Simulation summary

We ran evGW0@r2SCAN on InAlSb2 (P3m1) (-0.75% (0001) biaxial strain) and found that its computed bandgap is 1.27 eV. We ran DFT-PBEsol on MoNiGe2 (P4mm) (constrained to the MoNiCu2 lattice) and found that its computed bandgap is 0.00 eV. When MgMoN2 (P63/mmc) (strained +4.5% in shear between [0001] and [11-20]) is calculated with PBE0-1/3, the computed bandgap is 2.32 eV. We ran BEEF-vdW on TiAs2S6 (R3) (+1.5% (0001) biaxial strain) and found that its computed bandgap is 1.36 eV. We ran DD-r2SCANH on cubic cadmium(II) telluride (under 2 GPa) and found that its computed bandgap is 1.84 eV. As measured, CdTe (zinc blende, F-43m) at ambient pressure has a band gap of 1.5 eV. We ran DFT-r2SCAN on Ca2AuAg (P4/mmm) and found that its computed bandgap is 0.00 eV. When SrCu2O3 (Cmmm) (at 5 GPa) is calculated with DFT-HSE06, the computed bandgap is 0.00 eV. When magnesium hafnate (R3c) is calculated with evGW0@PBEsol, the computed bandgap is 7.23 eV. When NiAl3 (C2/m) (+2% uniaxial strain along [100], other dimensions held) is calculated with DFT (LDA), the computed bandgap is 0.00 eV. Measurements on unstrained NiAl3 (Pnma) find a band gap of 0 eV (metallic, no gap). When Cu2CdSiS4 (Pmn21) (-1.5% strain applied along the [010] axis) is calculated with evGW@r2SCAN (remark: doubtful: the differences between the cells may be largely numerical noise or rounding), the computed bandgap is 2.07 eV. As measured, unstrained Cu2CdSiS4 (orthorhombic, Pmn21) has a band gap of 2.45 eV. When SrAu2ZnAl2 (C2/m) is calculated with r2SCAN+SOC, the computed bandgap is 0.00 eV. We ran HSE06+D3(BJ) on GeBiTe3 (R-3) (+3% uniaxial strain along [1-100]) and found that its computed bandgap is 0.53 eV. We ran DFT-HSE06 on NaTbO2 (I41/amd) and found that its computed bandgap is 4.46 eV. When InAl4P3As2 (I-4m2) is calculated with MS1, the computed bandgap is 1.64 eV. When CdMg2SO2 (Cm) is calculated with DSH, the computed bandgap is 2.47 eV. When GeSi4C4Sn (I-4) is calculated with mBEEF, the computed bandgap is 1.38 eV. We ran DFT (LDA) on BaCaN4 (C2) and found that its computed bandgap is 0.00 eV. We ran r2SCAN+rVV10 on CoBi2O6 (P-31m) (+2.4% axial strain along [0001] at fixed cross-section) and found that its computed bandgap is 0.00 eV. When Hg2Zn3S2Te3 (R3m) (+1% (10-10) biaxial strain) is calculated with N12-SX, the computed bandgap is 0.00 eV. We ran DSH on wurtz-stannite AgCd2GaSe4 and found that its computed bandgap is 1.95 eV. Experiment gives AgCd2GaSe4 (Pmn21) a band gap of 1.7 eV (293 K, optical absorption edge). We ran DFT (LDA) on TaMoB2 (C2) and found that its computed bandgap is 0.00 eV. When Zr2InC (Cm) is calculated with DFT-PBEsol, the computed bandgap is 0.00 eV. We ran evGW0@r2SCAN on Bi3SbSeTe5 (Cm) and found that its computed bandgap is 0.54 eV. We ran HSEsol on InZnRhO4 (Imma) and found that its computed bandgap is 2.56 eV.